First-principles data

Q: What does PET-OMat-S (machine-learned potential) give for trigonal Mg$_{2}$CdZn$_{3}$Te$_{6}$ (P3m1)?
A: The second-order elastic constant C$_{44}$ is 13.05 GPa, the VRH Poisson's ratio is 0.318, the speed of sound (longitudinal, polycrystalline) is 3.484 km/s, the polycrystalline transverse sound velocity is 1.802 km/s and the Debye temperature (elastic) is 188.6 K.

Task: estimate the PBEsol+DMFT result for Fe3CoNi2Zn2N2 (Fmmm).
Answer: largest paramagnetic-state d-shell local moment at long times 1.776 μ_B and largest equal-time local magnetic moment of any d shell 2.302 μ_B

Task: estimate the PBEsol result for KBeSb (P-6m2) (remark: doubtful).
Answer: mean electronic dielectric constant ε$_{∞}$ 7.870, κ$_{l}$,avg (300 K) 7.685 W m-1 K-1, in-plane (⊥ c) lattice thermal conductivity at 300 K 10.62 W m-1 K-1, phonon thermal conductivity along the c-axis at 300 K 1.816 W m-1 K-1, direction-averaged lattice contribution to the thermal conductivity at 300 K with every element isotopically pure 7.798 W m-1 K-1 and zero-frequency electronic refractive index (directional average) 2.805

Task: estimate the TASK result for Ag2CO3 (P21/m) (at 5 GPa).
Answer: computed minimum vertical band gap 2.104 eV

Task: estimate the PBEsol result for trigonal RbLiCdS$_{2}$ (P3m1).
Answer: V/N 23.8 Å³ per atom

Q: What does GAM give for normal spinel MgAl$_{2}$O$_{4}$?
A: The V/N is 9.7 Å³ per atom.
Measurements on it find a volume of 9.87 Å³/atom (diffraction).

Q: What does rSCAN give for trigonal HfHgS$_{2}$ (P3m1)?
A: The computed energy band gap is 0.20 eV.

Task: estimate the PBEsol result for monoclinic Mo$_{5}$W (C2/m) (with the lattice vectors of Mn$_{5}$W).
Answer: lowest zone-center optical phonon frequency (negative if imaginary) 187.0 1/cm

Q: What does PET-MAD-S 1.6 (machine-learned potential) give for cubic MgZrCuZn (F$\bar{4}$3m)?
A: The incompressibility is 96 GPa.

Task: estimate the PET-MAD-S 1.6 (machine-learned potential) result for tetragonal RbBrF (I4/mmm) (remark: without LO-TO splitting).
Answer: highest optical phonon frequency at Γ 301 1/cm

Task: estimate the PBEsol result for Sr4CuAu (P4/mmm).
Answer: incompressibility 24 GPa

Task: estimate the r2SCAN result for trigonal CoPd$_{2}$In$_{2}$ (P3m1).
Answer: net spin moment 0.40 μB per atom

Task: estimate the HSE06 result for orthorhombic Cu$_{2}$SiS$_{3}$ (Imm2) (with the lattice vectors of Cu$_{2}$GeS$_{3}$).
Answer: computed minimum vertical band gap 1.082 eV
When unstrained Cu2SiS3 (Cc) is measured, the band gap is 2.56 eV (powder).

Q: What does HSE06 give for cubic TiRh$_{7}$ (Fm$\bar{3}$m)?
A: The V/N is 13.6 Å³ per atom.

Task: estimate the r2SCAN result for tetragonal AgCa$_{2}$GaSe$_{4}$ (I$\bar{4}$2m).
Answer: lowest zone-center optical phonon frequency (negative if imaginary) 35.77 1/cm

Q: What does PBEsol give for orthorhombic YAlB (Cmcm)?
A: The incompressibility is 88 GPa.